We ran MACE-MPA-0 (machine-learned potential) on Pt₄Co₃Fe₃ (P3m1, #156) and found that its frequency of the lowest Γ-point optical mode (negative values denote imaginary frequencies) is 18.07 cm-1.
When CrV3P4 (Pm) (on the lattice of CrMn3P4) is calculated with PBEsol, the calculated bandgap is 0.0 eV.
We ran HSE06 on Cd4MgHgSe4Te2 (Pmm2) (at 3 GPa) and found that its volume is 29 Å³ per atom.
We ran LDA on chromium disulfide (Pa-3, #205) (remark: doubtful: it includes the strain energy of another functional's geometry) and found that its formation energy is -0.7 eV/atom.
We ran SevenNet-l3i5 (machine-learned potential) on Zn₂TlKAs₂ (P-3m1, #164) (remark: without LO-TO splitting) and found that its highest Γ-point phonon frequency is 215 cm-1.
When Cr₂NpGe₂ (I4/mmm, #139) is calculated with PBEsol, the DOS within ~0.2 eV of EF is 1.717 states/eV per atom, the spin polarization near the Fermi level is 77.65 % and the largest local magnetic moment (spin contribution) is 3.422 μ_B.
We ran LDA on gamma-zirconium monohydride (P4₂/mmc, #131) (ε_biax = +0.8% in the (001) plane) and found that its strain energy Es is 0.502 meV/atom and its avg. in-plane stress (+ = tension) is 1.062 GPa.
When r-Al₂Ti (ε_biax = +1% in the (001) plane) is calculated with PBEsol, the DOS within ~0.4 eV of EF is 0.461 states/eV per atom, the strain energy Es is 2.235 meV/atom and the avg. in-plane stress (+ = tension) is 2.335 GPa.
When InSeCl₇ (P1, #1) (external pressure of 3 GPa) is calculated with HSE06+D3, the calculated lowest direct band-gap energy E_dir is 4.206 eV.
When orthorhombic tridymite (silicon dioxide) (C222₁, #20) (+2% [100] uniaxial strain, lateral dimensions fixed) is calculated with HSE06, the calculated lowest direct band-gap energy E_dir is 7.365 eV. In experiments on unstrained SiO2 (P42/mnm), the optical gap is 8.75 eV (single crystal, 290 K, optical absorption threshold).
We ran rMS-RPBEl on NiLaAs (P6₃/mmc, #194) (in the unit cell of LaNiSb) and found that its net magnetization is 0.0 Bohr magnetons per atom.
When GeAs2O7 (P63/m) is calculated with HSE06, the volume is 14 Å³ per atom.
When CoNi (Pmma, #51) (external pressure of 9 GPa) is calculated with PBEsol, the volume is 10 Å³ per atom.
When Ga₅N₂PBi₂ (R3m, #160) is calculated with PBEsol, the volume is 19 Å³ per atom.
When Al₃ScN₄ (R3m, #160) is calculated with PBEsol, the compression modulus is 182 GPa.
When Al₂Mn₃Si (Cmmm, #65) is calculated with r2SCAN (remark: doubtful: it relaxed to a cell whose proportions differ from the given one's by over 8%), the net magnetization is 1.2 Bohr magnetons per atom.
When NaRb₂P (P6₃/mmc, #194) is calculated with BLYP+D3(BJ), the shear modulus (VRH average) is 11.21 GPa, the modulus of elasticity (Hill average) is 27.84 GPa, the second-order elastic constant C11 is 35.61 GPa, the second-order elastic constant C12 is 12.06 GPa and the second-order elastic constant C13 is 10.37 GPa.
When CoFe₇ (I4/mmm, #139) is calculated with EAM (force field), the volume is 12 Å³ per atom.
We ran SCAN+rVV10 on CsCl-type calcia (external pressure of 6 GPa) and found that its volume is 12 Å³ per atom. In experiments on CaO (Fm-3m) at ambient pressure, the volume is 13.92 Å³/atom (300 K, diffraction).
When B8 aluminum arsenide is calculated with PBEsol, the volume is 18 Å³ per atom. As measured, AlAs (F-43m) has a volume of 22.67 Å³/atom (diffraction).
We ran r2SCAN on Ge₄SSeTe₂ (R3m, #160) (ordering with R3m symmetry, 30% of pairs unlike) and found that its volumetric mass density is 5.449 g cm⁻³, its average nearest-neighbour interatomic distance is 2.695 angstrom, its cell length a is 4.023 angstrom and its lattice parameter c is 85.70 angstrom.
When Cu₂UP₂O₁₀ (C2/m, #12) (ε_biax = +1% in the (010) plane) is calculated with PBEsol, the largest local magnetic moment (spin contribution) is 0.611 μ_B, the strain energy Es is 1.114 meV/atom and the avg. in-plane stress (+ = tension) is 1.295 GPa.
We ran PBEsol on Sb₄N₆O (Pnnm, #58) and found that its volume is 21 Å³ per atom.
When Ag₂SrSe₂ (C2/c, #15) (in the unit cell of SrAg₂Te₂) is calculated with r2SCAN (remark: doubtful), the mh* (harmonic average over directions) is 0.595 m0.